compound; symmetry; system; theory; calculated smallest direct gap [eV]; observed
corundum-type In2O3; R-3c; under biaxial strain of +2% in the (11-20) plane; HSE06@PBE; 2.459; unstrained In2O3 (cubic, Ia-3): band gap 2.8 eV (direct)
monoclinic InSe; C2/m; +2.25% uniaxial strain along [010], other dimensions held; PBE0@PBE; 2.088; unstrained InSe (hexagonal layered): smallest direct gap 1.4 eV
ordered Sc0.5Al0.5N; R-3m; -; SCAN; 3.006; -
SiZr2GeO8; Pmm2; pressurized to 0.5 GPa; DFT-LDA; 1.558; -
MgZn5O6; R3; pressurized to 6 GPa; optB88-vdW; 1.435; -
C; Fd-3m; -; rVV10; 5.639; smallest direct gap 7.4 eV (diamond, 300 K)
ordered W0.75Mo0.25S2; Imm2; under biaxial strain of +0.8% in the (010) plane; DFT-LDA; 1.591; W0.75Mo0.25S2 (alloy, P63/mmc): optical gap 1.9 eV (1 layer, reflectance contrast at room temperature)
Ta2SnTiO8; I-42m; -; PBEsol+U; 0.702; -
Li4PCl; R-3m; -; rSCAN; 1.095; -
ordered W0.5Mo0.5O3; P4/nmm; under biaxial strain of +1% in the (110) plane; GGA-PBEsol; 0.422; -
ZrSiC2; P3m1; +0.8% biaxial strain in the (0001) plane; HSE06@PBE; 1.716; -
ordered Sc0.75In0.25N; Cmmm; under uniaxial strain of -1% in the [001] direction; HSEsol; 1.788; -